Simulation summary

Formula, Space group, Case, experiment, Method, Remark, Result
CoPd(001) slab, "Fd-3m, No. 227", d_slab = 3.8 Å, -, PBE, -, "near-Fermi-level density of states (DOS, window half-width ≈ 0.2 eV) 1.105 states/eV per atom; spin polarization near E_F -65.70 %; largest on-site spin moment 2.074 Bohr magnetons"
L12 Fe3Ni(111) slab, "Pm-3m, No. 221", d_slab = 8.0 Å, -, PBEsol, -, "near-Fermi-level density of states (DOS, window half-width ≈ 0.2 eV) 1.259 states/eV per atom; spin polarization near E_F -25.87 %; largest on-site spin moment 2.601 Bohr magnetons"
VSnS3Se, "P21/m, No. 11", "free-standing 2D crystal, 2-layer stack", -, r²SCAN+rVV10, -, "near-Fermi-level density of states (DOS, window half-width ≈ 0.2 eV) 0.429 states/eV per atom; spin polarization near E_F 62.22 %; largest on-site spin moment 1.227 Bohr magnetons"
Ca2MgPdZn, "Imm2, No. 44", -, -, PBEsol, -, "near-Fermi-level density of states (DOS, window half-width ≈ 0.2 eV) 0.587 states/eV per atom"
NiCuZn2(110) slab, "P4/mmm, No. 123", d_slab = 7.7 Å, -, revPBE, -, "near-Fermi-level density of states (DOS, window half-width ≈ 0.2 eV) 0.409 states/eV per atom"
MoReS2Se2, "Cm, No. 8", -, -, PBE+D3(BJ), -, "near-Fermi-level density of states (DOS, window half-width ≈ 0.2 eV) 0.419 states/eV per atom"
Mo4STe7, Pm, "sheet, 2 layers", -, PBE+D3(BJ), -, "near-Fermi-level density of states (DOS, window half-width ≈ 0.2 eV) 0.327 states/eV per atom"
NbTiO4(100) slab, "Cmmm, No. 65", d_slab = 9.9 Å, -, PBEsol, -, "near-Fermi-level density of states (DOS, window half-width ≈ 0.2 eV) 0.440 states/eV per atom"
FeCu(110) slab, "P4/mmm, No. 123", d_slab = 8.7 Å, -, PBE, -, "near-Fermi-level density of states (DOS, window half-width ≈ 0.2 eV) 0.816 states/eV per atom; spin polarization near E_F -69.14 %; largest on-site spin moment 3.050 Bohr magnetons"
Ru, -, "(0001) thin film, ≈11-Å-thick layer", -, r²SCAN+rVV10, -, "near-Fermi-level density of states (DOS, window half-width ≈ 0.2 eV) 1.123 states/eV per atom"
TiMoP2, Imm2, "(010) surface, 6.6 Å film", -, PBEsol, "doubtful: the average over energy may be far from the value at the Fermi level itself, and can even change the other way", "near-Fermi-level density of states (DOS, window half-width ≈ 0.2 eV) 0.742 states/eV per atom"
RuCoSi2, P4/mmm, "(110) surface, 6.2 Å film", -, WC, -, "near-Fermi-level density of states (DOS, window half-width ≈ 0.2 eV) 0.427 states/eV per atom"
D023 ZrAl3, -, -, -, PBE, -, "near-Fermi-level density of states (DOS, window half-width ≈ 0.2 eV) 0.265 states/eV per atom"
Cd3SSe2, P-3m1, "(11-20) surface, 5.9 Å film", -, RPBE, -, "near-Fermi-level density of states (DOS, window half-width ≈ 0.2 eV) 0.315 states/eV per atom"
Co2GaAl(110) slab, "P4/mmm, No. 123", d_slab = 6.1 Å, -, LDA, -, "near-Fermi-level density of states (DOS, window half-width ≈ 0.2 eV) 0.967 states/eV per atom"
CSi3(11-20) slab, "P3m1, No. 156", d_slab = 10.1 Å, -, WC, -, "near-Fermi-level density of states (DOS, window half-width ≈ 0.2 eV) 0.143 states/eV per atom"
NbSSe, "P3m1, No. 156", "free-standing 2D crystal, 4-layer stack", -, PBE+D3(BJ), -, "near-Fermi-level density of states (DOS, window half-width ≈ 0.2 eV) 0.585 states/eV per atom"
NiCuSi, "F-43m, No. 216", -, -, PBEsol, -, "near-Fermi-level density of states (DOS, window half-width ≈ 0.2 eV) 0.482 states/eV per atom; average Fermi velocity 8.185 10⁵ m/s; G_VRH 19.63 GPa; Young's modulus E in the Hill approximation 56.58 GPa; elastic modulus C11 185.2 GPa; elastic modulus C12 147.4 GPa"
ZrWC2(11-20) slab, "P-6m2, No. 187", d_slab = 9.1 Å, -, optB88-vdW, -, "near-Fermi-level density of states (DOS, window half-width ≈ 0.2 eV) 0.641 states/eV per atom"
Sc2Al, -, "(11-20) thin film, ≈7-Å-thick layer", -, LDA, -, "near-Fermi-level density of states (DOS, window half-width ≈ 0.2 eV) 1.384 states/eV per atom"
MnCo2Si, -, "(110) film, about 8 Å thick", -, optB86b-vdW, -, "near-Fermi-level density of states (DOS, window half-width ≈ 0.2 eV) 0.712 states/eV per atom; spin polarization near E_F 17.80 %; largest on-site spin moment 3.321 Bohr magnetons"
Ru2FeSn, Fm-3m, -, "ordered moment 3.16 μB (for Fe, at 15 K, by neutron diffraction, on a powder)", r2SCAN, -, "near-Fermi-level density of states (DOS, window half-width ≈ 0.2 eV) 0.496 states/eV per atom; average Fermi velocity 4.444 10⁵ m/s; spin polarization near E_F 20.42 %; largest on-site spin moment 3.293 Bohr magnetons"
B2 NiAl, Pm-3m, "(110) surface, 16.2 Å film", -, LDA, -, "near-Fermi-level density of states (DOS, window half-width ≈ 0.2 eV) 0.478 states/eV per atom"
MnP-type PtGe(100) slab, "Pnma, No. 62", d_slab = 11.6 Å, -, r2SCAN, -, "near-Fermi-level density of states (DOS, window half-width ≈ 0.2 eV) 0.326 states/eV per atom"
ZrTiNbN3(010) slab, "Imm2, No. 44", d_slab = 6.6 Å, -, PBEsol, -, "near-Fermi-level density of states (DOS, window half-width ≈ 0.2 eV) 0.387 states/eV per atom"
MoSi2-type Au2Al, "I4/mmm, No. 139", -, -, PBEsol, -, "near-Fermi-level density of states (DOS, window half-width ≈ 0.2 eV) 0.240 states/eV per atom; average Fermi velocity 11.52 10⁵ m/s"
TaAg(001) slab, "P4/nmm, No. 129", d_slab = 12.1 Å, -, PBEsol, -, "near-Fermi-level density of states (DOS, window half-width ≈ 0.2 eV) 1.250 states/eV per atom"
Ge3C, P-6m2, "(11-20) surface, 9.0 Å film", -, PBE, -, "near-Fermi-level density of states (DOS, window half-width ≈ 0.2 eV) 0.136 states/eV per atom"
dhcp Al(0001) slab, "P63/mmc, No. 194", d_slab = 11.7 Å, -, WC, doubtful, "near-Fermi-level density of states (DOS, window half-width ≈ 0.2 eV) 0.464 states/eV per atom"
WC-type NbN, "P-6m2, No. 187", -, -, LDA, -, "near-Fermi-level density of states (DOS, window half-width ≈ 0.2 eV) 0.120 states/eV per atom"
Fe2CoNi(100) slab, "I-4m2, No. 119", d_slab = 3.5 Å, -, PBEsol, -, "near-Fermi-level density of states (DOS, window half-width ≈ 0.2 eV) 1.105 states/eV per atom; spin polarization near E_F -69.37 %; largest on-site spin moment 2.840 Bohr magnetons"
TiTaNb2C4(110) slab, "P4mm, No. 99", d_slab = 8.8 Å, -, PBEsol, -, "near-Fermi-level density of states (DOS, window half-width ≈ 0.2 eV) 0.281 states/eV per atom"